Calculations on hcp cadmium metal (No. 194) (ε_[11-20] = -2.25%, uniaxial) with MACE-MPA-0 (machine-learned potential) (remark: without LO-TO splitting) yield a highest zone-center phonon of 85 cm⁻¹.
Calculations on ordered Mg0.5Cd0.5S0.5Te0.5 (No. 156) with DFT-r2SCAN (remark: without LO-TO splitting) yield a highest zone-center phonon of 345 cm⁻¹.
Calculations on Zn3Al (R-3m) with MACE-MPA-0 (machine-learned potential) (remark: without LO-TO splitting) yield a highest zone-center phonon of 228 cm⁻¹.
Calculations on Hf4RhAg (No. 123) with DFT-PBEsol (remark: without LO-TO splitting) yield a highest zone-center phonon of 172 cm⁻¹.
With DFT-r2SCAN, we obtain for Al3As2Sb (No. 156) (+2% (0001) biaxial strain) (remark: without LO-TO splitting) a highest zone-center phonon of 366 cm⁻¹.
Calculations on PdSi (palladium monosilicide) (No. 129) with AM05 (remark: without LO-TO splitting) yield a highest zone-center phonon of 359 cm⁻¹.
Calculations on Kr (Pm-3n) with HSE06+D3 (remark: without LO-TO splitting) yield a highest zone-center phonon of 53 cm⁻¹.
With DFT-r2SCAN, we obtain for ordered In0.25Ga0.25Al0.5N (No. 160) (remark: without LO-TO splitting) a highest zone-center phonon of 791 cm⁻¹.
Calculations on Mg6Bi2N (No. 225) with DFT-HSE06 (remark: without LO-TO splitting) yield a highest zone-center phonon of 405 cm⁻¹.
With DFT-PBEsol, we obtain for cubic spinel cadmium indate (uniaxially strained by +1% along [001], zero transverse strain) (remark: without LO-TO splitting) a highest zone-center phonon of 572 cm⁻¹.
Calculations on TiSi3C4 (No. 38) (-1% (001) biaxial strain) with DFT-PBEsol (remark: without LO-TO splitting) yield a highest zone-center phonon of 816 cm⁻¹.
Experiment gives NiSi (Pnma) a highest zone-centre phonon of 398 cm⁻¹ (film, Raman scattering at room temperature). With HISS, we obtain for NiSi (Immm) (remark: doubtful: it relaxed to a cell whose proportions differ from the given one's by over 8%; without LO-TO splitting) a highest zone-center phonon of 507 cm⁻¹.